Simulation summary

| formula | symmetry | system | method | remark | result | measured |
|---|---|---|---|---|---|---|
| B19 TiNi | Pmma | - | HSE06 hybrid DFT | - | computed band gap E_g 0.0 eV | TiNi (austenite, Pm-3m): band gap 0 eV (metallic, no gap) |
| LiAgAl2 | P4/mmm | - | r2SCAN meta-GGA | - | mass density 4.483 g/cc; mean NN distance 2.714 Å; unit-cell edge length a 3.251 Å; cell parameter along the c axis 5.914 Å; average Li-site bond length (8 nearest neighbors) 2.695 Å | - |
| B2 CoGa | - | under 6 GPa pressure | SG4 | - | volume 11 Å³ per atom | CoGa (Pm-3m) at ambient pressure: volume 11.98 Å³/atom (diffraction) |
| Heusler Ni2MgSb | - | - | DFT (PBEsol) | without LO-TO splitting | ω_max(Γ) 283 cm^-1 | - |
| ZnCo3Al2 | P4/mmm | - | HISS | - | density of states within about 0.2 eV of the Fermi energy 0.184 states/eV per atom | - |
| laitakarite (Bi4Se3) | R-3m | +1% biaxial strain in the (0001) plane | r²SCAN+D3(BJ) | - | strain energy 1.380 meV per atom; average in-plane normal stress (+ tensile, − compressive) 0.714 GPa | - |
| AlB2-type MgB2 | - | sheared by +4.5% between the [1-100] and [11-20] axes | WC | - | density of states within about 0.2 eV of the Fermi energy 0.232 states/eV per atom; mean Fermi speed 8.406 10⁵ m/s; strain energy 10.77 meV per atom; tangential stress 7.790 GPa | - |
| IrRhZnSn | F-43m | in the IrRhZnGa lattice | AM05 | - | density of states within about 0.2 eV of the Fermi energy 0.467 states/eV per atom; mean Fermi speed 4.248 10⁵ m/s | - |
| Ba4Sr2Te3S3 | Cm | - | DFT (PBEsol) | - | bulk elastic modulus 38 GPa | - |
| Na2AgCl3 | Immm | biaxially strained by +1% in the (001) plane | r2SCAN meta-GGA | - | lowest Γ-point phonon frequency excluding acoustic modes (imaginary reported as negative) 59.11 cm^-1 | - |
| Na3InI2Cl4 | P-1 | - | DFT (PBEsol) | - | transverse acoustic velocity v_T in polycrystalline form 1.486 km s⁻¹; Debye characteristic temperature from elastic data 161.3 K | - |
| Sc2O2Se | P-3m1 | - | DFT (PBEsol) | - | computed minimum direct band gap 1.985 eV | - |
| VCoGe | P63/mmc | biaxially strained by -0.8% in the (0001) plane | PET-OMAD-S (machine-learned potential) | - | lowest Γ-point phonon frequency excluding acoustic modes (imaginary reported as negative) 100.3 cm^-1 | - |
| CaFe2Al3 | P4/mmm | - | HISS | - | volume 17 Å³ per atom | - |
| CaTlO6I | P312 | - | MACE-MPA-0 (machine-learned potential) | - | formation enthalpy -1.3 eV per atom | - |
| Sc2N | P-3m1 | in the Sc2O lattice | vdW-DF-cx | without LO-TO splitting | ω_max(Γ) 475 cm^-1 | - |